First-principles data

At the DFT (r2SCAN) level, Sr2LaGa11O20 (Cm) shows an average volume per atom of 12.7 Å³/atom. According to DFT (r2SCAN), hafnium zirconium antimonide (Hf$_2$ZrSb) (Cmcm) has an average volume per atom of 22.5 Å³/atom. In experiments on C6H17BClN (P21), the volume is 8.33 Å³/atom (150 K, diffraction). According to r2SCAN+rVV10, C$_6$H$_{17}$BClN (P2$_1$) has an average volume per atom of 7.8 Å³/atom. According to DFT (r2SCAN), intermetallic ScRuAuZn (Pmmm) has an average volume per atom of 15.7 Å³/atom. At the DFT (r2SCAN) level, intermetallic Ti$_2$NbFe$_9$ (R$\bar{3}$m) shows an average volume per atom of 13.2 Å³/atom. According to DFT (r2SCAN), BeCa$_3$ON$_2$ (P4/mmm) has an average volume per atom of 14.2 Å³/atom. According to DFT (r2SCAN), TiAgIn2 (P4/mmm) has an average volume per atom of 19.5 Å³/atom. According to r2SCAN+rVV10, CuPt2Te4 (Cmmm) has an average volume per atom of 24.8 Å³/atom.